With DFT-r2SCAN, we obtain for Zn₉Hf₂La (R3̄m) a formation energy per atom of -0.31 eV atom⁻¹. With DFT-r2SCAN, we obtain for Al₂Zn₂Sc (I4/mmm) a formation energy per atom of -0.32 eV atom⁻¹. Calculations on BiPd₆Sc (P4/mmm) with DFT-r2SCAN yield a formation energy per atom of -0.56 eV atom⁻¹. With r²SCAN+rVV10, we obtain for Ba2Au2Bi3 (C2/m) a formation energy per atom of -0.66 eV atom⁻¹. With DFT-r2SCAN, we obtain for K3Sb2(NO3)2F7 (C2/m) a formation energy per atom of -1.86 eV atom⁻¹. With DFT-r2SCAN, we obtain for Sn₂V (I4/mcm) a formation energy per atom of -0.08 eV atom⁻¹. With DFT-r2SCAN, we obtain for Np₂PdNaSe₄ (Cmcm) a formation energy per atom of -1.51 eV atom⁻¹. Calculations on MoHfPaO₆ (P3̄1c) with r²SCAN+U yield a formation energy per atom of -3.21 eV atom⁻¹. With r²SCAN+rVV10, we obtain for Cr₅FrTe₈ (C2/m) a formation energy per atom of -0.58 eV atom⁻¹. With DFT-r2SCAN, we obtain for Al₁₂AuLa₄ (Im3̄m) a formation energy per atom of -0.46 eV atom⁻¹. With DFT-r2SCAN, we obtain for phase III KNO₃ a formation energy per atom of -1.06 eV atom⁻¹. As measured, KNO3 (Pnma) has a formation enthalpy of -494.5 kJ/mol (298.15 K, National Bureau of Standards evaluation of thermochemical measurements). With r²SCAN+rVV10, we obtain for PbRbI₂F (P4/mmm) a formation energy per atom of -1.60 eV atom⁻¹. With r²SCAN+U, we obtain for CrNiO₃ (P1̄) a formation energy per atom of -1.71 eV atom⁻¹. With DFT-r2SCAN, we obtain for GaAgSr₂N (P2₁/m) a formation energy per atom of -0.52 eV atom⁻¹. Calculations on IrRhTa₂Ge₂ (Pm) with DFT-r2SCAN yield a formation energy per atom of -0.66 eV atom⁻¹. Calculations on AgBa₂P (R3̄m) with r²SCAN+rVV10 yield a formation energy per atom of -0.76 eV atom⁻¹. With DFT-r2SCAN, we obtain for Al₄IrNiSc₂ (Amm2) a formation energy per atom of -0.79 eV atom⁻¹. With r²SCAN+rVV10, we obtain for NpPb₂TlCl₈ (Pmmm) a formation energy per atom of -1.73 eV atom⁻¹. With r²SCAN+rVV10, we obtain for cubic RuO₄ a formation energy per atom of -0.69 eV atom⁻¹. Measurements on RuO4 (phase not stated) find a formation enthalpy of -0.496 eV/atom. With r²SCAN+rVV10, we obtain for La₂Se₂S (Ibam) a formation energy per atom of -2.32 eV atom⁻¹. With DFT-r2SCAN, we obtain for RuMg₂La (Cmcm) a formation energy per atom of -0.18 eV atom⁻¹. Calculations on ScTiCuZn (F-43m) with DFT-r2SCAN yield a formation energy per atom of -0.20 eV atom⁻¹. With DFT-r2SCAN, we obtain for Ti₅Hf (P6̄2m) a formation energy per atom of 0.03 eV atom⁻¹. Calculations on GaPd₆V (P4/mmm) with DFT-r2SCAN yield a formation energy per atom of -0.39 eV atom⁻¹. Calculations on Al₃NaFr₂F₁₂ (R3̄m) with DFT-r2SCAN yield a formation energy per atom of -3.65 eV atom⁻¹. With DFT-r2SCAN, we obtain for NaNO (P2₁/c) a formation energy per atom of -0.82 eV atom⁻¹. With r²SCAN+rVV10, we obtain for SnSr₂Se₅ (P2₁2₁2) a formation energy per atom of -1.39 eV atom⁻¹. Calculations on GaSc₃O (Pm3̄m) with DFT-r2SCAN yield a formation energy per atom of -1.64 eV atom⁻¹. Calculations on TcAgH₂Cl₈ (P1̄) with r²SCAN+rVV10 yield a formation energy per atom of -0.77 eV atom⁻¹. With DFT-r2SCAN, we obtain for ZnAu₄Ba₂Ge₃ (P4̄m2) a formation energy per atom of -0.55 eV atom⁻¹. With DFT-r2SCAN, we obtain for SnRhV₆ (Pm3̄) a formation energy per atom of -0.18 eV atom⁻¹. Calculations on Cu₂GeS₃ (Fdd2) with DFT-r2SCAN yield a formation energy per atom of -0.41 eV atom⁻¹. Measurements on Cu2GeS3 (Cc) find a formation enthalpy of -213.7 kJ/mol (298 K, EMF with Cu4RbCl3I2 solid electrolyte).